{"formula": "Cd7Gd3", "sg": "Cmmm", "xc": "GGA-PBEsol", "bulk modulus [GPa]": 61}
{"formula": "PdOsSc2", "sg": "P4/mmm", "xc": "HSEsol", "density of states within about 0.2 eV of the Fermi level [states/eV per atom]": 0.218, "shear modulus (Hill average) [GPa]": 74.75, "Young's modulus (Hill average) [GPa]": 192.7, "elastic constant C11 [GPa]": 280.1, "elastic constant C12 [GPa]": 99.60, "elastic constant C13 [GPa]": 93.82}
{"formula": "Sn2Ir5", "sg": "P4/mmm", "xc": "mBEEF", "volume [Å³/atom]": 16.5}
{"formula": "CsSnBr3", "sg": "P4/mbm", "xc": "PET-OMat-S (machine-learned potential)", "volume [Å³/atom]": 40.6}
{"formula": "VSSe", "sg": "Cm", "case": "magnetic moments reversed on every other (010) plane", "xc": "rev-vdW-DF2", "volume [Å³/atom]": 18.1}
{"formula": "Ti7Hf2C6", "sg": "P1", "xc": "PET-OMAD-S (machine-learned potential)", "shear modulus (Hill average) [GPa]": 103.0, "Young's modulus (Hill average) [GPa]": 255.7, "Poisson's ratio (Hill average)": 0.241, "longitudinal speed of sound in a polycrystal [km/s]": 6.679, "transverse speed of sound in a polycrystal [km/s]": 3.900, "elastic Debye temperature [K]": 555.0}
{"formula": "BaNiGa2", "sg": "Cmcm", "xc": "DFT-LDA", "density of states within about 0.2 eV of the Fermi level [states/eV per atom]": 0.598}
{"formula": "InCu3Sb2", "sg": "Cmcm", "xc": "HSE", "theoretical band gap [eV]": 0.00}
{"formula": "C15 Mo2Hf", "xc": "MACE-MPA-0 (machine-learned potential)", "volume [Å³/atom]": 17.9, "lab value": "volume = 18.13 Å³/atom (diffraction)"}
{"formula": "TaPt3", "sg": "I4/mmm", "xc": "GGA-PBEsol", "elastic constant C33 [GPa]": 398.4, "elastic constant C44 [GPa]": 143.8, "Poisson's ratio (Hill average)": 0.318, "longitudinal speed of sound in a polycrystal [km/s]": 4.670, "transverse speed of sound in a polycrystal [km/s]": 2.413, "elastic Debye temperature [K]": 323.2}
{"formula": "Rh2Ga2Sn", "sg": "P-3m1", "xc": "GGA-PBEsol", "density of states within about 0.2 eV of the Fermi level [states/eV per atom]": 0.543, "shear modulus (Hill average) [GPa]": 38.57, "Young's modulus (Hill average) [GPa]": 105.8, "elastic constant C11 [GPa]": 194.6, "elastic constant C12 [GPa]": 86.72, "elastic constant C13 [GPa]": 106.0}
{"formula": "PdSrBr6", "sg": "R-3", "case": "uniaxial strain ∥ [1-100]: +1%", "xc": "HSE", "theoretical smallest direct gap [eV]": 1.918}
{"formula": "PtCaO3", "sg": "P63/mmc", "xc": "MACE-MPA-0 (machine-learned potential)", "energy of formation [eV/atom]": -1.46}
{"formula": "TaZr2S5Te", "sg": "Cm", "case": "(001)-plane biaxial strain: -1%", "xc": "rVV10", "volume [Å³/atom]": 23.4}
{"formula": "IrMo2O6", "sg": "P-3m1", "xc": "OFR2", "remark": "not the ground state", "density of states within about 0.2 eV of the Fermi level [states/eV per atom]": 0.212, "spin polarisation near the Fermi level [%]": -26.51, "largest spin moment on one atom [μB]": 1.719}
{"formula": "Rh7Au", "sg": "Fm-3m", "case": "uniaxial strain ∥ [110]: -2.4%", "xc": "SevenNet-0 (machine-learned potential)", "volume [Å³/atom]": 14.6}
{"formula": "Na2H4ScO4Cl", "sg": "P4/nmm", "case": "using the Na2H4AlO4Cl cell parameters", "xc": "HSE", "theoretical smallest direct gap [eV]": 6.534}
{"formula": "Pb3MgS4", "sg": "Cmmm", "xc": "r²SCAN", "volume [Å³/atom]": 24.5}
{"formula": "W4Ir2PtAg", "sg": "Pmm2", "case": "+0.5% biaxial strain in the (001) plane", "xc": "PET-MAD-S 1.6 (machine-learned potential)", "energy relative to the unstrained cell [meV/atom]": 1.215, "mean in-plane stress, positive in tension [GPa]": 2.512}
{"formula": "Cu5Ni", "sg": "Cmmm", "case": "under an applied pressure of 5 GPa", "xc": "HSE", "volume [Å³/atom]": 11.3}
{"formula": "ordered Sc0.75Al0.25N", "sg": "P2/m", "xc": "HSE", "theoretical band gap [eV]": 1.27}
{"formula": "Al3InN3As", "sg": "P3m1", "xc": "vdW-DF", "remark": "doubtful: it includes the strain energy of another functional's geometry", "energy of formation [eV/atom]": -0.68}
{"formula": "Sn3MgN4", "sg": "I4/mmm", "xc": "r²SCAN", "density of states within about 0.2 eV of the Fermi level [states/eV per atom]": 0.191}
{"formula": "Co2Ag3Cu3", "sg": "Amm2", "xc": "r²SCAN", "density of states within about 0.2 eV of the Fermi level [states/eV per atom]": 0.426, "spin polarisation near the Fermi level [%]": -35.50, "largest spin moment on one atom [μB]": 1.876}
{"formula": "Y2MgSiN4", "sg": "I-42m", "xc": "GGA-PBEsol", "mean electron mass [m_e]": 0.30}
{"formula": "alpha-tantalum", "case": "(111)-plane biaxial strain: +0.5%", "xc": "PET-MAD-S 1.6 (machine-learned potential)", "volume [Å³/atom]": 18.2, "lab value": "unstrained Ta (Im-3m): volume = 18.01 Å³/atom (diffraction)"}
{"formula": "BaSrTiRuO6", "sg": "F-43m", "case": "+3% uniaxial strain along [111]", "xc": "HSE", "largest spin moment on one atom [μB]": 1.485}
{"formula": "TaMoS2Te2", "sg": "P-6m2", "xc": "rSCAN", "theoretical band gap [eV]": 0.00}
{"formula": "Co4RhTa", "sg": "F-43m", "xc": "GGA-PBEsol", "net moment [μB/atom]": 0.91}
{"formula": "NiIr8", "sg": "I4/mmm", "case": "uniaxial strain ∥ [100]: -1.5%", "xc": "PET-OMat-S (machine-learned potential)", "energy relative to the unstrained cell [meV/atom]": 4.990, "uniaxial stress, positive in tension [GPa]": -7.727}
{"formula": "CdLaCsSe3", "sg": "Cmcm", "case": "using the CsLaCdTe3 cell parameters", "xc": "CAM-B3LYP", "theoretical band gap [eV]": 5.54}
{"formula": "SnAu4K4Ge", "sg": "C2", "case": "using the K4Au4SnPb cell parameters", "xc": "HSE", "theoretical band gap [eV]": 0.00}